{"compound": "beta′-MgAg", "method": "revPBE+D3", "average volume per atom [Å³ per atom]": 17, "expt.": "volume 17.64 Å³/atom (diffraction)"}
{"compound": "alpha-Ti", "method": "optB88-vdW", "bulk modulus B [GPa]": 116, "expt.": "bulk modulus 105.1 GPa (α (hcp))"}
{"compound": "rutile-type NiF2", "method": "r2SCAN+rVV10", "orientation-averaged shear modulus G [GPa]": 33.3, "isotropic Young's modulus [GPa]": 92.1, "orientation-averaged Poisson's ratio": 0.381, "elastic tensor component C11 [GPa]": 139, "elastic tensor component C12 [GPa]": 131, "elastic tensor component C13 [GPa]": 102, "expt.": "shear modulus 45.9 GPa, Poisson's ratio 0.331 (rutile, 300 K, Hill average from single-crystal elastic constants, ultrasonic pulse), C11 145 GPa (300 K, ultrasonic pulse superposition), C12 110.4 GPa (300 K, ultrasonic pulse superposition), C13 90.9 GPa (300 K, ultrasonic pulse superposition)"}
{"compound": "α′-NaV2O5", "method": "PBE", "enthalpy of formation [eV per atom]": -2.4}
{"compound": "zircon-type ScPO4", "space_group": "I41/amd", "method": "HSEsol", "lattice constant a [angstrom]": 6.541, "lattice constant c [angstrom]": 5.746, "expt.": "a = 6.578, c = 5.796 Å (tetragonal)"}
{"compound": "SmAlO3", "space_group": "Pnma", "method": "vdW-DF3-opt2", "average volume per atom [Å³ per atom]": 10, "expt.": "volume 10.46 Å³/atom (diffraction)"}
{"compound": "AlH3", "space_group": "R-3c", "method": "PBEsol", "theoretical minimum direct band gap [eV]": 2.51, "expt.": "optical gap 3.72 eV (powder, UV-vis diffuse reflectance absorption edge)"}
{"compound": "YbCl2", "space_group": "Pbca", "method": "revPBE+D3", "lattice constant a [angstrom]": 6.617, "b [angstrom]": 12.842, "lattice constant c [angstrom]": 6.919, "expt.": "a = 6.7, b = 13.18, c = 6.96 Å (diffraction, on the paper's own axes)"}
{"compound": "zircon-type LuVO4", "method": "PBE", "enthalpy of formation [eV per atom]": -3.0}
{"compound": "Rb3Sb2Br9", "space_group": "P-3m1", "method": "r2SCAN+rVV10", "average volume per atom [Å³ per atom]": 36, "expt.": "volume 37.89 Å³/atom (diffraction)"}
{"compound": "zinc-blende SiC", "method": "r2SCAN+D3", "remark": "of the electrons alone, at long wavelengths", "refractive index": 2.55, "double refraction": 0.000, "expt.": "refractive index 2.55 (300 K); SiC (6-layer polytype, P63mc): size of the birefringence 0.043 (at 589 nm, Thibault's sodium-light value)"}
{"compound": "CdI2-type TiCl2", "method": "PBEsol", "enthalpy of formation [eV per atom]": -1.6, "expt.": "formation enthalpy -123.2 kcal/mol (CdI2 type, 298 K)"}
{"compound": "delafossite CuInO2", "space_group": "R-3m", "method": "B3LYP", "remark": "the highest polar mode's", "TO phonon wavenumber at the Brillouin zone centre [cm⁻¹]": 591}
{"compound": "Ti5Si3", "space_group": "P6_3/mcm", "method": "optB88-vdW", "elastic tensor component C33 [GPa]": 263, "elastic tensor component C44 [GPa]": 87.5, "elastic tensor component C66 [GPa]": 80.9, "expt.": "C33 268 GPa (hexagonal Ti5Si3, 298 K), C44 93 GPa (hexagonal Ti5Si3, 298 K), C66 89.3 GPa (single crystal, rectangular parallelepiped resonance)"}
{"compound": "Ti2CS", "space_group": "P6_3/mmc", "method": "PBE", "bulk modulus B [GPa]": 180, "expt.": "bulk modulus 145 GPa (sound velocities)"}
{"compound": "LiCu3TiS4", "space_group": "P-43m", "method": "r2SCAN0", "lattice constant a [angstrom]": 5.498, "expt.": "a = 5.506 Å (single crystal, 293 K, single-crystal X-ray diffraction)"}
{"compound": "rock-salt PbTe", "space_group": "Fm-3m", "method": "HSE06", "remark": "of the electrons alone, at long wavelengths", "refractive index": 4.66, "double refraction": 0.000, "expt.": "refractive index 5.48 (at 18520 nm)"}
{"compound": "inverse spinel MgIn2S4", "space_group": "Imma", "method": "AM05", "orientation-averaged shear modulus G [GPa]": 26.9, "isotropic Young's modulus [GPa]": 71.5, "orientation-averaged Poisson's ratio": 0.329}
{"compound": "monoclinic TlGaSe2", "space_group": "C2/c", "method": "OFR2", "average volume per atom [Å³ per atom]": 28, "expt.": "volume 28.00 Å³/atom (diffraction)"}
{"compound": "Cu3Au-type PdCu3", "method": "PBEsol", "lattice constant a [angstrom]": 3.656, "expt.": "a = 3.65 Å (L1_2)"}
{"compound": "ZrGeO4", "space_group": "I41/a", "method": "revPBE+D3", "bulk modulus B [GPa]": 208, "expt.": "bulk modulus 238 GPa (high-pressure angle-dispersive powder X-ray diffraction)"}
{"compound": "BaLa2In2Se7", "space_group": "Pbam", "system": "cell and ions relaxed in r2SCAN+rVV10", "method": "G0W0 from r2SCAN", "theoretical band gap [eV]": 1.9}
{"compound": "tugarinovite (MoO2)", "method": "revTPSS", "site-resolved spin magnetic moment of Mo [μ_B]": 0.00}
{"compound": "rutile CrO2", "method": "PBE0", "enthalpy of formation [eV per atom]": -1.9, "expt.": "formation enthalpy -143 kcal/mol, or -2.067 eV/atom"}